Calculated properties

CdHgSb4S8 (C2/m, no. 12)
functional: r2SCAN+D3(BJ)
calculated bandgap energy: 1.1 eV

Mg4CuAl (I422)
functional: DFT-PBEsol
calculated bandgap energy: 0.0 eV

Zn3CoN (P4/mmm)
functional: DFT (LDA)
remark: doubtful: it includes the strain energy of another functional's geometry
formation enthalpy: 0.2 eV atom⁻¹

HfNb2C3 (P-3m1)
functional: DFT-r2SCAN
lattice constant a: 3.207 Å
unit cell dimension c: 7.835 Å
volumetric mass density: 9.524 g/cm^3
average nearest-neighbor distance ⟨d_NN⟩: 2.257 Å

Pt5Au (P4/mmm, no. 123)
functional: HSE12
remark: without LO-TO splitting
top zone-centre optical mode: 197 cm^-1

SrPbSn2O6 (Imm2, no. 44)
functional: DFT-PBEsol
formation enthalpy: -1.9 eV atom⁻¹

SnGeHfO6 (P312, no. 149)
functional: optB88-vdW
volume: 11 Å³ per atom

CuAgSe4O10 (P-1, no. 2)
functional: vdW-DF2
volume: 16 Å³ per atom

Na2GeMoN4 (I-4, no. 82), -0.8% uniaxial strain along [001]
functional: DFT-PBEsol
lowest zone-center optical phonon frequency (negative if imaginary): 125.6 cm^-1
relative permittivity ε_r (electronic contribution, averaged over directions): 5.659
long-wavelength refractive index n_∞ averaged over polarisation directions: 2.379
signed birefringence (n_ε − n_ω): 0.014

ordered MoSe0.5Te1.5 (Pm, no. 6), -3% uniaxial strain along [100]
functional: HSE06+D3(BJ)
N(E) within ~0.2 eV of E_F: 0.147 states/eV per atom
energy relative to the unstrained structure: 9.931 meV per atom
σ (uniaxial, tension positive): -4.442 GPa

Ca2Al2Se5 (P-3m1, no. 164), +1.5% biaxial strain in the (0001) plane, other dimensions held
functional: HISS
calculated bandgap energy: 2.0 eV

La3Tl3Se2STe3 (Cm, no. 8)
functional: OFR2
formation enthalpy: -1.4 eV atom⁻¹

Mg2PtSn (P63/mmc, no. 194)
functional: DFT-PBEsol
formation enthalpy: -0.6 eV atom⁻¹

AlInWO6 (P312, no. 149), -2% biaxial strain in the (10-10) plane
functional: DFT-PBEsol
lowest zone-center optical phonon frequency (negative if imaginary): 102.2 cm^-1
relative permittivity ε_r (electronic contribution, averaged over directions): 5.801
long-wavelength refractive index n_∞ averaged over polarisation directions: 2.409

PdNb2S4Se2 (C2/m, no. 12)
functional: HSE06+D3(BJ)
N(E) within ~0.4 eV of E_F: 0.121 states/eV per atom

MgCaTe2 (P4/mmm, no. 123)
functional: M11
calculated bandgap energy: 5.5 eV

L12 Ni3Co
functional: DFT-PBEsol
N(E) within ~0.4 eV of E_F: 1.372 states/eV per atom
spin polarisation of the electronic states near the Fermi level: -72.74 %
maximum site-projected spin moment: 1.707 Bohr magnetons
measured: Ni3Co (Fm-3m): ordered moment = 1.9 μB (for Co, neutron diffraction)

MoAgCu2 (Pmm2, no. 25)
functional: DFT-PBEsol
incompressibility: 175 GPa

Sc3Ga (Pm-3m, no. 221)
functional: DFT-HSE06
volume: 21 Å³ per atom

full-Heusler ScPd2Sn, +1% uniaxial strain along [001]
functional: DFT-PBEsol
bulk resistivity at room temperature: 53 micro-ohm cm
measured: unstrained ScPd2Sn (Fm-3m): resistivity = 86.38 μΩ cm (polycrystal, 300 K, ac van der Pauw four-probe)

BaCu2Ga2 (I4/mmm)
functional: DFT-r2SCAN
volumetric mass density: 6.361 g/cm^3
average nearest-neighbor distance ⟨d_NN⟩: 2.675 Å
lattice constant a: 4.307 Å
unit cell dimension c: 11.37 Å
average distance from the Cu site to its 5 nearest neighbors: 2.629 Å

Li2RhIn (F-43m, no. 216), on the lattice of Li2AgIn
functional: r2SCAN+rVV10
N(E) within ~0.2 eV of E_F: 0.380 states/eV per atom
mean magnitude of the group velocity on the Fermi surface: 7.206 10⁵ m/s

NaO (P-6m2, no. 187)
functional: CAM-B3LYP
calculated bandgap energy: 6.8 eV

half-Heusler TiCoAs (F-43m, no. 216)
functional: optB88-vdW
calculated bandgap energy: 1.3 eV

β-Ga2O3
functional: PBEsol+D3(BJ)
calculated bandgap energy: 2.3 eV
measured: band gap = 4.9 eV (monoclinic)

SiSSe (Ima2), at 6 GPa
functional: rVV10
volume: 22 Å³ per atom

ReSSe (F-43m, no. 216)
functional: LAK
formation enthalpy: -0.5 eV atom⁻¹

Mo6AlSi (Pm-3, no. 200)
functional: PBEsol+DMFT
largest screened d-shell local moment in the paramagnetic phase: 0.063 Bohr magnetons
largest unscreened (instantaneous) d-shell local moment: 1.747 Bohr magnetons
quasiparticle mass renormalization: 1.096

La2Al2O2Se3S (Pmc21, no. 26)
functional: DFT (LDA)
calculated E_g^dir: 1.566 eV

CuSiP2 (I-42d)
functional: r2SCAN+SOC
formation enthalpy: -0.2 eV atom⁻¹

Ruddlesden-Popper Ba2SnO4 (I4/mmm, no. 139), +2% uniaxial strain along [110], other dimensions held
functional: rigid-ion Morse (force field)
energy relative to the unstrained structure: 3.821 meV per atom
σ (uniaxial, tension positive): 3.644 GPa

C2HgN2 (I-42d)
functional: HSEsol
calculated bandgap energy: 5.9 eV